With r2SCAN, we obtain for ordered Mg0.5Zn0.5O in No. 187 a lattice constant a of 3.472 Å, a lattice constant c of 4.276 Å, a density of 4.527 g/cm³ and a mean distance to the nearest neighbour of 2.004 Å. With PBEsol, we obtain for ordered Sn0.5Si0.125Ge0.375 in No. 8 (biaxially strained by +3% in the (001) plane) a lattice constant a of 16.41 Å, a lattice constant b of 4.405 Å, a lattice constant c of 7.363 Å, a density of 5.144 g/cm³, a mean distance to the nearest neighbour of 2.587 Å and a shortest distance from Si to its first shell of neighbours of 2.497 Å. Calculations on PbTiCSe in No. 160 with rev-vdW-DF2 yield a lattice constant a of 3.798 Å, a lattice constant c of 23.63 Å, a density of 5.839 g/cm³, a mean distance to the nearest neighbour of 2.162 Å, a shortest distance from Ti to its first shell of neighbours of 1.850 Å and a longest distance from Ti to its first shell of neighbours of 1.850 Å. With LDA, we obtain for TiNbAl6 in No. 12 a lattice constant a of 9.322 Å, a lattice constant b of 3.783 Å, a lattice constant c of 7.572 Å, a density of 4.121 g/cm³, a mean distance to the nearest neighbour of 2.671 Å and a β of the conventional cell of 114.0 °. Calculations on chalcopyrite CuAlSe2 in I-42d (+1.5% biaxial strain in the (001) plane) with PBEsol yield a lattice constant a of 5.645 Å, a lattice constant c of 10.83 Å, a density of 4.784 g/cm³, a mean distance to the nearest neighbour of 2.409 Å, a shortest distance from Cu to its first shell of neighbours of 2.406 Å and a longest distance from Cu to its first shell of neighbours of 2.406 Å. Experimentally, unstrained CuAlSe2 (chalcopyrite, I-42d) has a = 5.61, c = 10.92 Å (298 K) and a density of 4.7 g/cm³. Calculations on LaPd5 in No. 191 (biaxially strained by +1.5% in the (0001) plane) with r2SCAN yield a lattice constant a of 5.428 Å, a lattice constant c of 4.413 Å, a density of 9.895 g/cm³, a mean distance to the nearest neighbour of 2.778 Å, a shortest distance from Pd to its first shell of neighbours of 2.706 Å and a longest distance from Pd to its first shell of neighbours of 2.714 Å. Experimentally, unstrained LaPd5 (P6/mmm) has a = 5.3, c = 4.431 Å (diffraction). Calculations on ordered LiTa0.5Nb0.5O3 in No. 148 (biaxially strained by +1% in the (0001) plane) with PBEsol yield a lattice constant a of 5.218 Å, a lattice constant c of 13.63 Å, a density of 5.949 g/cm³, a mean distance to the nearest neighbour of 1.991 Å, a shortest distance from Li to its first shell of neighbours of 2.020 Å and a longest distance from Li to its first shell of neighbours of 2.020 Å. With PBE, we obtain for 6H-silicon carbide in No. 186 a lattice constant a of 3.095 Å, a lattice constant c of 15.19 Å, a density of 3.171 g/cm³ and a mean distance to the nearest neighbour of 1.895 Å. When it is measured, a = 3.073, c = 15.07 Å (α, hexagonal) and the density is 3.2 g/cm³ (α (6H)). With r2SCAN, we obtain for CaIn in Pm-3m (+1% uniaxial strain along [111]) a lattice constant a of 3.857 Å, a density of 4.483 g/cm³, a mean distance to the nearest neighbour of 3.332 Å, a shortest distance from In to its first shell of neighbours of 3.332 Å, a longest distance from In to its first shell of neighbours of 3.365 Å and a mean transverse strain of -0.121 %. Measurements on unstrained CaIn (CsCl type, Pm-3m) find a = 3.856 Å. With PBE, we obtain for Mo5Ag in No. 10 (-2% strain applied along the [001] axis) a lattice constant a of 2.712 Å, a lattice constant b of 4.542 Å, a lattice constant c of 7.800 Å, a density of 10.16 g/cm³, a mean distance to the nearest neighbour of 2.668 Å and a shortest distance from Ag to its first shell of neighbours of 2.712 Å. Calculations on ordered YSc0.5In0.5N2 in No. 160 (biaxially strained by -4.5% in the (0001) plane) with PBE yield a lattice constant a of 3.235 Å, a lattice constant c of 33.38 Å, a density of 6.484 g/cm³, a mean distance to the nearest neighbour of 2.308 Å, a shortest distance from In to its first shell of neighbours of 2.314 Å and a longest distance from In to its first shell of neighbours of 2.338 Å. With PBE, we obtain for ordered In0.8Al0.2P in No. 44 (biaxially strained by -1.6% in the (100) plane) a lattice constant a of 4.188 Å, a lattice constant b of 20.39 Å, a lattice constant c of 5.762 Å, a density of 4.326 g/cm³, a mean distance to the nearest neighbour of 2.477 Å and a shortest distance from In to its first shell of neighbours of 2.542 Å. With PBE, we obtain for Ga2AlP3 in No. 119 (biaxially strained by -1.6% in the (001) plane) a lattice constant a of 3.833 Å, a lattice constant c of 16.73 Å, a density of 3.505 g/cm³, a mean distance to the nearest neighbour of 2.368 Å, a shortest distance from P to its first shell of neighbours of 2.368 Å and a longest distance from P to its first shell of neighbours of 2.373 Å. With PBE+D3(BJ), we obtain for HfVS4 in No. 187 a lattice constant a of 3.341 Å, a lattice constant c of 11.75 Å, a density of 5.229 g/cm³, a mean distance to the nearest neighbour of 2.456 Å, a shortest distance from V to its first shell of neighbours of 2.402 Å and a longest distance from V to its first shell of neighbours of 2.402 Å. Calculations on MgCu2O3 in P4mm (at 6 GPa) with rev-vdW-DF2 yield a lattice constant a of 3.781 Å, a lattice constant c of 8.816 Å, a density of 5.255 g/cm³, a mean distance to the nearest neighbour of 1.935 Å, a shortest distance from Mg to its first shell of neighbours of 2.007 Å and a longest distance from Mg to its first shell of neighbours of 2.048 Å. With PBE, we obtain for ordered PbHf0.5Ti0.5O3 in No. 123 (at 5 gigapascals) a lattice constant a of 4.049 Å, a lattice constant c of 8.009 Å, a density of 9.316 g/cm³, a mean distance to the nearest neighbour of 2.142 Å, a shortest distance from O to its first shell of neighbours of 1.913 Å and a longest distance from O to its first shell of neighbours of 2.092 Å. Calculations on Ag2NiPtO4 in No. 7 with PBE+U yield a lattice constant a of 5.933 Å, a lattice constant b of 5.561 Å, a lattice constant c of 8.534 Å and a β of the conventional cell of 129.5 °. With PBE, we obtain for HfTa3NbC5 in Imm2 (+1.5% biaxial strain in the (001) plane) a lattice constant a of 3.235 Å, a lattice constant b of 4.578 Å, a lattice constant c of 15.81 Å, a density of 12.40 g/cm³, a mean distance to the nearest neighbour of 2.252 Å and a shortest distance from Nb to its first shell of neighbours of 2.257 Å. With PBEsol, we obtain for NiCu3Al4 in No. 123 (biaxially strained by +0.75% in the (110) plane) a lattice constant a of 2.938 Å, a lattice constant c of 11.76 Å, a density of 5.845 g/cm³, a mean distance to the nearest neighbour of 2.520 Å, a shortest distance from Al to its first shell of neighbours of 2.482 Å and a longest distance from Al to its first shell of neighbours of 3.002 Å. Calculations on NaLiC2 in Imm2 (+2% biaxial strain in the (010) plane) with PBE (remark: doubtful) yield a lattice constant a of 4.122 Å, a shortest distance from Li to its first shell of neighbours of 2.276 Å and a longest distance from Li to its first shell of neighbours of 2.276 Å. With PBEsol, we obtain for AgCrS2 (silver chromium disulfide) in No. 12 a lattice constant a of 14.76 Å, a lattice constant b of 3.434 Å, a lattice constant c of 5.743 Å, a density of 5.165 g/cm³, a mean distance to the nearest neighbour of 2.343 Å and a β of the conventional cell of 98.32 °. With PBEsol, we obtain for SnSi2Ge3 in C222 (-1% biaxial strain in the (001) plane) a lattice constant a of 5.672 Å, a lattice constant b of 17.00 Å, a lattice constant c of 5.789 Å, a density of 4.673 g/cm³, a mean distance to the nearest neighbour of 2.442 Å and a shortest distance from Ge to its first shell of neighbours of 2.408 Å. Calculations on eta-AuSn4 in No. 68 (biaxially strained by +1.6% in the (010) plane) with PBE yield a lattice constant a of 6.777 Å, a lattice constant b of 11.73 Å, a lattice constant c of 6.658 Å, a density of 8.433 g/cm³, a mean distance to the nearest neighbour of 2.916 Å and a shortest distance from Sn to its first shell of neighbours of 2.916 Å. Experiment gives AuSn4 (Ccce) a = 6.547, b = 11.757, c = 6.496 Å (X-ray diffraction, on the paper's own axes). Experiment gives unstrained AuSn4 (Aea2) a density of 8.931 g/cm³ (297.8 K, specific gravity of alloy at this composition). With PBEsol, we obtain for SnWO5 in No. 6 (biaxially strained by +1.5% in the (001) plane) a lattice constant a of 3.852 Å, a lattice constant b of 3.835 Å, a lattice constant c of 6.758 Å, a density of 6.474 g/cm³, a mean distance to the nearest neighbour of 1.900 Å and a shortest distance from Sn to its first shell of neighbours of 1.950 Å. With PBEsol, we obtain for willemite-II silicon nitride in No. 220 (at 4 gigapascals) a lattice constant a of 6.425 Å, a density of 3.513 g/cm³, a mean distance to the nearest neighbour of 1.740 Å, a shortest distance from N to its first shell of neighbours of 1.740 Å, a longest distance from N to its first shell of neighbours of 1.740 Å and a change in volume of -1.480 %. When Si3N4 (hexagonal) at ambient pressure is measured, the density is 3180 kg/m³. Calculations on ordered Si0.5Ge0.25Sn0.25 in No. 8 with PBEsol yield a lattice constant a of 21.18 Å, a lattice constant b of 4.049 Å, a lattice constant c of 6.696 Å, a density of 4.295 g/cm³, a mean distance to the nearest neighbour of 2.433 Å and a β of the conventional cell of 90.05 °. Calculations on VN in P63mc (at 8 GPa) with PBE yield a lattice constant a of 2.959 Å, a lattice constant c of 5.458 Å, a density of 5.212 g/cm³, a mean distance to the nearest neighbour of 1.848 Å and a mean distance from the V site to its 4 nearest neighbours of 1.904 Å. Experimentally, VN (Fm-3m) at ambient pressure has a density of 5.97 g/cm³. Calculations on ordered Ga0.5Al0.5N in No. 8 (biaxially strained by +1% in the (001) plane) with PBE yield a lattice constant a of 11.77 Å, a lattice constant b of 3.205 Å, a lattice constant c of 7.475 Å, a density of 4.567 g/cm³, a mean distance to the nearest neighbour of 1.930 Å and a shortest distance from Ga to its first shell of neighbours of 1.959 Å. Calculations on Ga2AlPAs2 in Imm2 with PBE yield a lattice constant a of 4.005 Å, a lattice constant b of 12.01 Å, a lattice constant c of 5.658 Å, a density of 4.236 g/cm³, a mean distance to the nearest neighbour of 2.423 Å and a shortest distance from P to its first shell of neighbours of 2.394 Å. With PBEsol, we obtain for Bi2O3 (bismuth(III) oxide) in No. 43 (biaxially strained by +1% in the (010) plane) a lattice constant a of 10.97 Å, a lattice constant b of 16.82 Å, a lattice constant c of 3.589 Å, a density of 9.345 g/cm³, a mean distance to the nearest neighbour of 2.210 Å and a shortest distance from O to its first shell of neighbours of 2.206 Å. Experimentally, unstrained Bi2O3 (α, P21/c) has a density of 9.2 g/cm³ (directly measured density). Calculations on HfZr in P-6m2 (+2% biaxial strain in the (0001) plane) with PBEsol yield a lattice constant a of 3.232 Å, a lattice constant c of 4.986 Å, a density of 9.931 g/cm³, a mean distance to the nearest neighbour of 3.114 Å, a shortest distance from Zr to its first shell of neighbours of 3.114 Å and a longest distance from Zr to its first shell of neighbours of 3.232 Å. With PBEsol, we obtain for Cu2CoSnS4 (copper cobalt tin sulfide) in No. 42 (+2% strain applied along the [010] axis) a lattice constant a of 7.536 Å, a lattice constant b of 7.720 Å, a lattice constant c of 10.35 Å, a density of 4.778 g/cm³, a mean distance to the nearest neighbour of 2.258 Å and a shortest distance from Co to its first shell of neighbours of 2.211 Å. When unstrained Cu2CoSnS4 (tetragonal, I-42m) is measured, the density is 4.56 g/cm³ (calculated from lattice parameters, X-ray).